Computed values

Crystal & Space group & experiment & Method & Volume [Å³/atom] \\
\hline
HoNi6Pt24Pb & Pm-3m & - & r2SCAN meta-GGA & 15.1 \\
orthorhombic Bi2CoO3(SO4) & Pbcm, orthorhombic & volume = 13.82 Å³/atom (diffraction) & r²SCAN+U+rVV10 & 13.6 \\
hexagonal HfNi3 & P63/mmc, hexagonal & - & r2SCAN meta-GGA & 12.6 \\
tetragonal BaSrScGaSnO3 & P4/nmm, tetragonal & - & r2SCAN meta-GGA & 18.9 \\
ordered inverse spinel Mg2MnO4 & - & - & r2SCAN meta-GGA & 10.2 \\
orthorhombic KMn5Ge3 & Cmcm, orthorhombic & - & r2SCAN meta-GGA & 19.3 \\
orthorhombic KLaBi2O5 & Pnma, orthorhombic & - & r2SCAN meta-GGA & 19.0 \\
rhombohedral MgGeS2 & R-3m, rhombohedral & - & r²SCAN+rVV10 & 18.8 \\
tetragonal KRu2P2 & I4/mmm, tetragonal & - & r2SCAN meta-GGA & 20.2 \\
Cs2Be17FeHf18Te18 & C2 & - & r²SCAN+rVV10 & 24.9 \\
Lu2Mg2NiCuBi4 & R3m & - & HSE06+D3 & 23.1 \\
Pt3B & P6322 & - & r2SCAN meta-GGA & 13.7 \\